Calculated properties

PBE0 gives rhombohedral Ce15B8N25 (#167) a calculated band gap of 1.09 eV.
vdW-DF2 gives Fe2Mo3O8 (P63mc) a calculated band gap of 0.00 eV. Experimentally, Fe2Mo3O8 (P63mc) has a band gap of 1.08 eV (300 K, ellipsometry).
HLE17 gives orthorhombic CsErZnTe3 (#63) (on the r2SCAN+rVV10 structure) (remark: 4f levels left out) a calculated band gap of 1.92 eV. Experimentally, it has a band gap of 2.12 eV (approximate value).
HSE06 with spin-orbit coupling gives orthorhombic LiInS2 (#33) (on the r2SCAN structure) a calculated band gap of 3.29 eV. As measured, it has a band gap of 3.56 eV (298 K).
r2SCAN+D3 gives CdCl2-type NiI2 a calculated band gap of 1.13 eV. Measurements on NiI2 (R-3m) find an optical gap of 1.25 eV.
vdW-DF2 predicts that orthorhombic Mg10Si3O14(OH)4 (#34) has a calculated band gap of 4.93 eV.
G0W0 from r2SCAN gives orthorhombic Rb(H2SeO3)(HSeO3) (#19) (on the r2SCAN structure) a calculated band gap of 7.12 eV. In experiments on it, the optical gap is 4.84 eV (single crystal, 293 K, optical absorption edge).
G0W0 from HSE06 predicts that C-type Sc2O3 (on the r2SCAN structure) has a calculated band gap of 7.01 eV. Experiment gives it a band gap of 5.7 eV.
evGW0 gives orthorhombic Bi2ZnB2O7 (#32) (on the r2SCAN structure) a calculated band gap of 4.53 eV. As measured, Bi2ZnB2O7 (phase not stated) has a band gap of 3.03 eV.
PBEsol+DMFT at 600 K with a fixed double counting, paramagnetic predicts that geversite (PtSb2) (on the r2SCAN structure) has a calculated band gap of 0.00 eV. Experiment gives it a band gap of 0.11 eV (pyrite, little temperature dependence up to room temperature).
DD-r2SCANH with spin-orbit coupling predicts that monoclinic ZrSe3 (#11) (on the r2SCAN+rVV10 structure) has a calculated band gap of 1.07 eV. As measured, ZrSe3 (P21/m) has an optical gap of 1.25 eV (ZrSe3 type).
LC-ωPBE gives layered LiCoO2 (on the r2SCAN+U structure) a calculated band gap of 9.62 eV.
SCAN predicts that lawsonite (CaAl2Si2O7(OH)2·H2O) (#63) has a calculated band gap of 6.07 eV.
revPBE+D3 gives monoclinic HfO2 a calculated band gap of 4.11 eV. As measured, it has a band gap of 5.7 eV (monoclinic).
HISS predicts that SrBi2O6 (P-31m) (on the r2SCAN structure) has a calculated band gap of 3.47 eV. As measured, it has a band gap of 1.93 eV (PbSb2O6 type).
r2SCANh gives orthorhombic KH3Se2O6 (#60) (on the r2SCAN+rVV10 structure) a calculated band gap of 5.87 eV. Experiment gives it an optical gap of 4.88 eV (single crystal, 293 K, optical absorption edge).
HSE06+D3 gives double perovskite Ca2AlNbO6 a calculated band gap of 5.26 eV.
HSE06, corrected for spin-orbit coupling predicts that stephanite (Ag5SbS4) has a calculated band gap of 1.53 eV. In experiments on Ag5SbS4 (Cmc21), the band gap is 1.62 eV (stephanite, powder, diffuse reflectance spectroscopy).
r2SCAN0 predicts that columbite CoNb2O6 has a calculated band gap of 4.97 eV.
r2SCANh gives cubic EuOs4Sb12 (#204) a calculated band gap of 0.39 eV.
r2SCAN0 predicts that tetragonal ThOTe (#129) (remark: it relaxed far from the starting structure) has a calculated band gap of 2.33 eV. In experiments on it, the optical gap is 1.45 eV (at an unstated temperature, by optical absorption, on a single crystal).
r2SCAN-L gives trigonal BiTeI (#156) a calculated band gap of 1.51 eV. Measurements on it find a band gap of 0.38 eV (trigonal layered ambient-pressure phase).
DFT (PBEsol) gives monoclinic GdCd4O(BO3)3 (#8) a calculated band gap of 2.00 eV.
CAM-B3LYP gives monoclinic KSi2P3 (#15) (on the r2SCAN structure) a calculated band gap of 4.47 eV.